DFT results

DFT-PBEsol run on PdRaBr6 (space group No. 166) finished: elastic stiffness c44 = 14.25 GPa, polycrystalline Poisson's ratio ν (Hill average) = 0.305, polycrystalline longitudinal sound velocity = 2.492 km/s, vt (polycrystal) = 1.320 km/s, θD from elastic constants = 141.8 K
DFT-PBEsol run on TiZnLa2O6 (space group No. 148) finished: volume per atom = 12.1 A^3/atom [lab value: TiZnLa2O6 (P21/c): volume 12.33 Å³/atom (diffraction)]
PBEsol+DMFT run on MoNbZrN3 (space group No. 182) finished: largest local d moment surviving at long times in the paramagnet = 0.106 μB, max. d-shell μ_inst = 1.651 μB, quasiparticle mass renormalization = 1.099
DFT-r2SCAN run on NbTaLi2O6 (space group No. 44) finished: volume per atom = 12.4 A^3/atom
PET-MAD-S 1.6 (machine-learned potential) run on Ge5SiN8 (space group No. 166) finished: formation enthalpy = -0.25 eV/atom
RS-DDH run on chalcostibite CuSbS2 (space group No. 62) finished: calculated direct band gap = 1.507 eV [lab value: smallest direct gap 1.6 eV (300 K, optical absorption)]
DFT-r2SCAN run on TlCu2Mg3 (space group No. 123) finished: N(E) within ~0.2 eV of EF = 0.270 states/eV per atom
AFQMC run on Be4Se3O (space group No. 215) finished: E_coh = 4.324 eV/atom
DFT-PBEsol run on SnGe2Pb2 (space group No. 8) (remark: without LO-TO splitting) finished: highest Γ-point phonon frequency = 238 cm^-1
DFT-r2SCAN run on Mg2Na2SbAs (space group No. 99), m/n superlattice, m = 1, n = 1 finished: electron band mass = 0.22 m_e
MACE-MPA-0 (machine-learned potential) run on GaIn3P3Sb (space group No. 160) finished: softest optical mode frequency at q = 0 (negative if unstable) = 39.18 cm^-1
PET-OMat-S (machine-learned potential) run on ZnPd6Hf (space group No. 123) finished: elastic stiffness c44 = 85.78 GPa, polycrystalline Poisson's ratio ν (Hill average) = 0.342, polycrystalline longitudinal sound velocity = 4.408 km/s, vt (polycrystal) = 2.160 km/s, θD from elastic constants = 289.1 K